crystal; space group; system; theory; remark; net magnetic moment μ [μ_B/atom]; lab value
calcite-type NiCO3; -; shear strain of +1.5% between the [11-20] and [1-100] directions; mBJ; -; 0.0; -
MgFe2O4; I4_1/amd, tetragonal; -0.8% [100] uniaxial strain; HSE06; -; 0.0; unstrained MgFe2O4 (spinel, Fd-3m): saturation moment per atom = 0.157 μB (0 K)
Ti4NiCu3Al4; Pm; +0.75% biaxial strain in the (001) plane; PBE; -; 0.3; -
NaCrSe2; C2/m, monoclinic; pressurized to 1 GPa; HSE06; not the ground state; 0.0; NaCrSe2 (R-3m) at ambient pressure: saturation moment per atom = 0.75 μB (single crystal, in a saturating field, 2 K, SQUID magnetometry)
Cs2Co4Zn2O7; P4_2/mnm, tetragonal; -; PBE+U; -; 0.0; -
Ni2SiAl; P4/mmm, tetragonal; cell parameters taken from Ni2GaAl; PBE; -; 0.0; -
MnVAs2Br2; Pm; +1.5% shear strain between [010] and [001]; PBEsol; -; 0.7; -
tetragonal FeTe; -; -; r²SCAN+rVV10; -; 1.2; -
Fe2CoNi; Imm2, orthorhombic; -; PBE; -; 1.8; -
Mo2VReS8; P-6m2; +2% biaxial strain in the (0001) plane; HSE06; -; 0.1; -
EuBi2O4Br; P4/mmm; -1.2% biaxial strain in the (001) plane; PBE; -; 0.8; -
V2Rh3Sn2As; Pbam, orthorhombic; -; PBE; -; 0.0; -
Ta3FeS6; P6_322, hexagonal; ferromagnetic configuration; PBE; -; 0.1; -
MgCoO2; P3m1; -; vdW-DF-C09; -; 0.7; -
W3Mo3Co7; R3m, rhombohedral; +3% [0001] uniaxial strain; PBEsol; -; 0.1; -
CoIn2Ni; P4/mmm, tetragonal; -; PBE; -; 0.2; -
rock-salt MnO; Fm-3m; -; HSE03; not the ground state; 2.5; -
Na2NiTiO4; P2/m, monoclinic; -; HSE06; -; 0.2; -
AgFeH4; Cmmm, orthorhombic; -; r²SCAN+rVV10; -; 0.4; -
RuIr4Co3; P2, monoclinic; -; PBE; -; 0.6; -
Fe6PtCu; P4/mmm; -; r2SCAN; -; 2.1; -
Fe3CoPt4Ni4; Pmm2, orthorhombic; -; PBE; -; 1.3; -
CoAg; P-3m1, trigonal; -; PBEsol; -; 0.9; -
LaNi4Cu; P-6m2, hexagonal; +0.5% [0001] uniaxial strain; PBEsol; doubtful; 0.1; -